| Formula | Space group | Case | Theory | Average volume per atom [Å3/atom] | observed |
|---|---|---|---|---|---|
| trigonal ordered In$_{0.5}$Ga$_{0.5}$N | P3m1 | (0001) biaxial strain, ε = -3% | GFN1-xTB (tight binding) | 14.4 | - |
| zinc blende BP | - | under 6 GPa pressure | GFN1-xTB (tight binding) | 11.6 | BP (F-43m) at ambient pressure: volume 11.68 Å³/atom (diffraction) |